DFT results

IGZO (InGaZnO₄) [R3m], +2.4% equibiaxial strain in (0001)
functional: GGA-PBE
atomic volume: 13 Å3/atom

GaAlP₂ [P3m1]
functional: LDA
atomic volume: 20 Å3/atom

Au₅Hg [P3m1]
functional: PET-OMAD-S (machine-learned potential)
C44: 17.04 GPa
νH: 0.446
polycrystalline longitudinal sound velocity: 2.950 km/s
isotropic aggregate VS: 0.921 km/s
Debye temperature from elastic constants: 120.2 K

bismuth triselenide (Bi₂Se₃), free-standing 2D crystal
functional: GGA-PBEsol
average in-plane Young's modulus Y2D: 61.95 N/m

potassium chromium disulfide (KCrS₂) [R-3m], magnetic ordering: ferromagnetic
functional: GGA-PBE
largest local spin magnetic moment μ_spin: 2.952 Bohr magnetons
experimental value: KCrS2 (R-3m): ordered moment 3.04 μB (for Cr, powder neutron diffraction)

HfTiGe₂ [Pmma], +3.6% equibiaxial strain in (001)
functional: GGA-PBEsol
lattice parameter a: 7.821 Å
cell length b: 3.926 Å
cell length c: 4.460 Å
mass per unit volume: 9.011 g/cm^3
mean nearest-neighbor separation: 2.771 Å
shortest Ge–X distance (X in the first shell): 2.771 Å

trinickel boride (Ni₃B) [Pnma], under uniaxial strain of +1.2% in the [010] direction
functional: r²SCAN
longest B bond length in the first coordination shell: 2.303 Å
mean ε_trans: -0.406 %

Cd₂Zn₃Te₅ [R3m]
functional: GGA-PBEsol
orientationally averaged effective hole mass (harmonic average): 0.187 m_e

Al₂NP [P3m1], -3% equibiaxial strain in (0001)
functional: GGA-PBE
atomic volume: 15 Å3/atom

NaCuTe [P4/nmm]
functional: r²SCAN
orientationally averaged effective hole mass (harmonic average): 0.353 m_e

YScV₂Si₄S₄ [I4mm], +1.6% equibiaxial strain in (001)
functional: RPBE
calculated bandgap: 0.0 eV

MgSiAs2 [Pna21]
functional: SevenNet-l3i5 (machine-learned potential)
remark: without LO-TO splitting
highest optical phonon frequency at Γ: 360 cm⁻¹

Zr₂Nb₃N₅ [R-3m]
functional: r²SCAN
remark: doubtful
N(E) within ~0.2 eV of EF: 0.447 states/eV per atom

delta′-niobium mononitride, -3% equibiaxial strain in (10-10)
functional: GGA-PBEsol
remark: without LO-TO splitting
highest optical phonon frequency at Γ: 718 cm⁻¹

YNi₄B [P6/mmm], under uniaxial strain of +1.5% in the [11-20] direction
functional: PET-OMAD-S (machine-learned potential)
atomic volume: 12 Å3/atom

Mn₂VSbTe₅, free-standing 2D crystal, +2% in-plane biaxial strain
functional: GGA-PBE
remark: doubtful
vacuum work function: 4.9 eV

trigonal Se [P3121]
functional: GGA-PBE
Voigt–Reuss–Hill shear modulus: 6.50 GPa
Young's modulus (Voigt–Reuss–Hill average): 15.91 GPa
C11: 7.72 GPa
C12: 2.53 GPa
C13: 9.39 GPa
experimental value: shear modulus 6.6 GPa (trigonal gray, polycrystal), Young's modulus 23.4 GPa (trigonal, isotropic value calculated from elastic data), C11 18.7 GPa (hexagonal, single crystal, 300 K), C12 7.1 GPa (hexagonal, single crystal, 300 K), C13 25.2 GPa (trigonal, single crystal, 298 K)

RhCo [R-3m], +2.4% equibiaxial strain in (11-20)
functional: MACE-MPA-0 (machine-learned potential)
atomic volume: 13 Å3/atom

TaWMo₂P₄ [Pmm2]
functional: LAK
remark: doubtful: it includes the strain energy of another functional's geometry
formation energy per atom: -0.6 eV per atom

NbMo [Cmmm], (001) plane strained biaxially by -3%, remaining dimensions unchanged
functional: GGA-PBE
calculated bandgap: 0.0 eV

Fe3PtPd4Ni4 [Pmm2], +2.25% shear strain between [100] and [010]
functional: GGA-PBE
N(E) within ~0.4 eV of EF: 0.950 states/eV per atom
spin polarization ratio near the Fermi energy: -58.24 %
largest local spin magnetic moment μ_spin: 3.202 Bohr magnetons
total energy per atom referenced to zero strain: 2.144 meV per atom
shear component of the stress tensor: 2.344 GPa

Al₃PAs₂ [I-4m2], +3.6% axial strain along [001] at fixed cross-section
functional: SCAN
total energy per atom referenced to zero strain: 10.81 meV per atom
tension-positive uniaxial stress: 4.338 GPa

TiV₂NbO₈ [Pm], under uniaxial strain of +3% in the [001] direction
functional: LDA
N(E) within ~0.4 eV of EF: 0.351 states/eV per atom
spin polarization ratio near the Fermi energy: 40.74 %
largest local spin magnetic moment μ_spin: 1.214 Bohr magnetons

marcasite-type ruthenium diphosphide [Pnnm], +3% equibiaxial strain in (100)
functional: CHGNet 0.3.0 (machine-learned potential)
remark: doubtful: it relaxed to a cell whose proportions differ from the given one's by over 8%; without LO-TO splitting
highest optical phonon frequency at Γ: 273 cm⁻¹

LaY [R3m], -1.5% equibiaxial strain in (0001)
functional: r²SCAN
N(E) within ~0.2 eV of EF: 1.418 states/eV per atom
total energy per atom referenced to zero strain: 4.005 meV per atom
mean in-plane normal stress in the tension-positive convention: -1.222 GPa

CHfSiO6 [P1], +3% biaxial strain in the (100) plane, other dimensions held
functional: HSE06@PBE
calculated bandgap: 6.6 eV

cubic perovskite strontium zirconium oxide
functional: SevenNet-l3i5 (machine-learned potential)
bulk modulus B: 154 GPa
experimental value: SrZrO3 (Pnma): bulk modulus 157 GPa (powder, quoted from McKnight et al. and Knight and Bull)

La₂Au₄ZnGe [R-3m]
functional: SevenNet-l3i5 (machine-learned potential)
lowest zone-center optical phonon frequency (negative if imaginary): -29.43 cm⁻¹

thortveitite-type YDS, under uniaxial strain of +1% in the [010] direction
functional: GGA-PBE
lowest zone-center optical phonon frequency (negative if imaginary): 109.1 cm⁻¹

CdMnCl4, sheet, +2% uniaxial strain in its plane, at right angles to a shortest lattice vector
functional: r²SCAN
CBM effective mass: 0.79 m_e

K2NiF4-type Sr₂ZrO₄, under uniaxial strain of -0.8% in the [001] direction
functional: LDA
orientationally averaged effective hole mass (harmonic average): 1.458 m_e
total energy per atom referenced to zero strain: 0.734 meV per atom
tension-positive uniaxial stress: -1.828 GPa

lutetium tantalate (LuTaO₄) [P-4m2]
functional: SevenNet-l3i5 (machine-learned potential)
remark: without LO-TO splitting
highest optical phonon frequency at Γ: 676 cm⁻¹